Simulation summary

crystal & space group & system & theory & remark & result & measured \\
\hline
B$_5$N$_3$As$_2$ & R3m & - & DFT (PBEsol) & - & electronic density of states near the Fermi level (within about 0.4 eV) 0.083 states/eV per atom & - \\
HfSnSe$_4$ & - & two-dimensional (2D) nanosheet & r²SCAN+rVV10 & - & theoretical band-gap energy 0.00 eV & - \\
ordered W$_{0.5}$Mo$_{0.5}$O$_2$ & Cm & - & r²SCAN+D3(BJ) & - & orientationally averaged effective hole mass (harmonic average) 0.491 m0; isotropic shear modulus μ (Hill approximation) 64.28 GPa; E$_{VRH}$ 161.8 GPa; polycrystalline Poisson's ratio ν (Hill average) 0.258 & - \\
TiGeSi & C2/c & (0 0 1) face, film 10.9 angstroms in thickness & DFT-LDA & - & γ$_{surf}$ 2.05 J m⁻² & - \\
ZnTe (zinc telluride) & - & - & DFT (PBE) & - & V/N 29.9 Å³/atom & volume = 28.22 Å³/atom (diffraction) \\
ZnSe (zinc(II) selenide) & - & (1 1 0) face, film 6.0 angstroms in thickness & PBEsol+D3(BJ) & - & γ$_{surf}$ 0.76 J m⁻² & surface energy = 0.6 J/m² ((110) face, fracture energy, fracture experiments) \\
ordered Ge$_{0.5}$Si$_{0.5}$O$_2$ & Cc & (0 1 0) face, film 13.3 angstroms in thickness & HSE06@PBE & - & conduction band minimum below the vacuum level 4.94 eV & - \\
graphite (carbon) & P6$_3$/mmc & - & DFT-LDA & - & V/N 8.3 Å³/atom & volume = 8.82 Å³/atom (diffraction) \\
TiHfCN & R3m & neutral Hf-on-Ti antisite defect, 28-site supercell, all Δμ = 0 relative to the elemental phases & PET-MAD-S 1.6 (machine-learned potential) & - & formation energy -0.01 eV & - \\
Li4Co3OF8 & Cm & neutral Li vacancy (site 4 of 4), 48-atom cell, from the pure elements & DFT (PBEsol) & - & formation energy 3.18 eV & - \\
ZrSnSe$_4$ & P2/m & - & PBE+D3(BJ) & - & a 5.960 Å; length of lattice vector b 3.775 Å; c-axis length 6.712 Å & - \\
Pd (palladium) & - & (0 0 1) face, film 11.6 angstroms in thickness & MEAM (force field) & - & γ$_{surf}$ 1.73 J m⁻² & Pd (fcc, Fm-3m): mean surface energy = 2.1 J/m² \\
In2GaP3 & P3m1 & Hg substituting for In (site 2 of 2), 1 in 8 & DFT-LDA & - & a 4.003 Å; c-axis length 9.929 Å; average nearest-neighbor distance at the 4-coordinate dopant site 2.483 Å; atomic volume change ΔΩ/Ω$_0$ -0.437 % & - \\
Ta$_2$O$_5$ (tantalum(V) oxide) & - & thin (010)-oriented layer, ≈13 Å thick, O → S substitution at the outermost O sites & DFT (PBE) & - & average distance from each atom to its closest neighbor 2.057 Å; vertical distance between the top and bottom atoms 13.12 Å; distance from a substituted site to the nearest host atom in the film 2.328 Å & - \\
CdSnAs$_2$ (cadmium tin diarsenide) & R$\bar{3}$m & (11$\bar{2}$0) face, film 6.0 angstroms in thickness & rSCAN & doubtful: it includes the strain energy of another functional's geometry & γ$_{surf}$ 0.64 J m⁻² & - \\
IrSbTe & Pca2$_1$ & (0 1 0) face, film 12.8 angstroms in thickness & MACE-MPA-0 (machine-learned potential) & - & γ$_{surf}$ 0.72 J m⁻² & - \\
ordered Ga$_{0.75}$Al$_{0.25}$N & Pm & - & PET-OMAD-S (machine-learned potential) & - & Debye temperature from elastic constants 647.6 K & - \\
CrPSe$_4$ & C2/m & two-dimensional (2D) nanosheet, 2 monolayers & DFT-LDA & - & largest atomic spin magnetic moment 2.613 μB & - \\
ordered MgSn$_{0.5}$Ge$_{0.5}$O$_3$ & R3 & neutral Sn-on-Mg antisite defect (site 2 of 2), 40-site supercell, all Δμ = 0 relative to the elemental phases & revTPSS & doubtful: it includes the strain energy of another functional's geometry & formation energy 5.89 eV & - \\
MnCl2 & C2/m & - & HSE03 & - & theoretical maximum gap around the Fermi energy 4.665 eV; theoretical E$_{LUMO}$ − E$_{HOMO}$ 4.665 eV; largest atomic spin magnetic moment 4.504 μB & - \\
ordered In$_{0.5}$Al$_{0.5}$Sb$_{0.5}$As$_{0.5}$ & P3m1 & (11$\bar{2}$0) face, film 10.9 angstroms in thickness & vdW-DF-C09 & doubtful: it includes the strain energy of another functional's geometry & γ$_{surf}$ 0.63 J m⁻² & - \\
ordered Sn$_{0.125}$Si$_{0.375}$Ge$_{0.5}$ & P$\bar{4}$3m & substitutional Ga on the Sn site, 1 out of 4 & DFT (PBEsol) & - & theoretical maximum gap around the Fermi energy 0.243 eV; theoretical E$_{LUMO}$ − E$_{HOMO}$ 0.000 eV & - \\
NaYZnN2 & I4mm & - & DFT (PBE) & - & theoretical maximum gap around the Fermi energy 0.930 eV; theoretical E$_{LUMO}$ − E$_{HOMO}$ 0.930 eV & - \\
ordered In$_{0.5}$Ga$_{0.5}$P$_{0.5}$Sb$_{0.5}$ & R3m & (11$\bar{2}$0) face, film 4.2 angstroms in thickness & PET-OMat-S (machine-learned potential) & - & γ$_{surf}$ 0.39 J m⁻² & - \\
Ca$_2$Ir$_2$SO$_5$ & Cm & - & DFT (PBE) & - & net magnetic moment μ 0.18 Bohr magnetons per atom & - \\
TiSeTe & P3m1 & two-dimensional (2D) nanosheet, 1 monolayer & PBE+D3(BJ) & - & electronic density of states near the Fermi level (within about 0.2 eV) 0.447 states/eV per atom & - \\
pyrite-type palladium diarsenide & - & (0 0 1) face, film 9.0 angstroms in thickness & optB88-vdW & - & vacuum work function 5.09 eV & - \\
SnSi$_5$Ge$_6$ & Pm & - & DFT-LDA & - & theoretical maximum gap around the Fermi energy 0.307 eV; theoretical E$_{LUMO}$ − E$_{HOMO}$ 0.307 eV & - \\
SnSi$_2$ & C2/m & - & DFT (PBE) & - & minimum pair distance r$_{min}$ (H atoms omitted) 2.369 Å & - \\
Cd$_2$ZnSeTe$_2$ & Imm2 & (0 1 0) face, film 4.4 angstroms in thickness & PBE0@PBE & - & theoretical direct gap E$_g$,dir 3.019 eV & - \\
SiS$_2$ (silicon(IV) sulfide) & P4$_2$/nmc & two-dimensional (2D) nanosheet, 3 monolayers & PBE+D3(BJ) & - & ionization potential (IP) 5.52 eV & - \\
BeBr$_2$ (beryllium dibromide) & C2/c & substitutional Sb on the Be site, 1 out of 10 & PBE+D3(BJ) & - & substitutional energy 2.96 eV & - \\